Computed values

Calculations on rhombohedral Br2Cl2NaY in R3m, #160 with r2SCAN yield a calculated E_gap of 4.33 eV.
With M05, we obtain for rhombohedral Cl3GeRb in R-3, #148 a calculated E_gap of 5.67 eV. Experiment gives Cl3GeRb (P21/m) an optical gap of 3.9 eV (powder, UV-visible absorption edge).
With HSE06, we obtain for Al4P3Sb in P-4m2 (on the lattice of Al4As3Sb) a calculated E_gap of 1.52 eV.
Calculations on tetragonal CuGa2Rh4Zn in P4/mmm, #123 with HSE06 yield a calculated E_gap of 0.00 eV.
With HSE06, we obtain for cubic Co3Ge in Fm-3m, #225 a calculated E_gap of 0.00 eV.
With r2SCAN+rVV10, we obtain for monoclinic SeTe in C2/m, #12 (+2% biaxial strain in the (001) plane) a calculated E_gap of 0.00 eV. In experiments on unstrained Se0.5Te0.5 (alloy, P3121), the optical gap is 0.75 eV (approximate, nominal composition, optical absorption).
Calculations on NbPtCu4 in F-43m (+3.6% biaxial strain in the (001) plane) with PBEsol yield a calculated E_gap of 0.00 eV.
Calculations on tetragonal Al5NiTaTi in P4/mmm, #123 with vdW-DF yield a calculated E_gap of 0.00 eV.
With HSE06, we obtain for tetragonal CaCo2P2 in I4/mmm, #139 a calculated E_gap of 0.00 eV.
Calculations on BaCuPS4 in I-4 with TASK yield a calculated E_gap of 2.88 eV.
With PBEsol, we obtain for MnSnGe in I4mm (spins up-down-up-down) a calculated E_gap of 0.00 eV.
With HSE06, we obtain for cubic Sc3Sn in Pm-3m, #221 a calculated E_gap of 0.00 eV.
With PBEsol+DMFT, we obtain for infinite-layer LaNiO2 (at 15 GPa) a calculated E_gap of 0.00 eV.
With PBEsol, we obtain for tetragonal Br5ClGeTl2 in I4mm, #107 a calculated E_gap of 0.45 eV.
Calculations on hexagonal Fe2LaSn in P63/mmc, #194 with HSE06 yield a calculated E_gap of 0.00 eV.
Calculations on orthorhombic Au3Cu2Sb in Cmmm, #65 with HSE06 yield a calculated E_gap of 0.00 eV.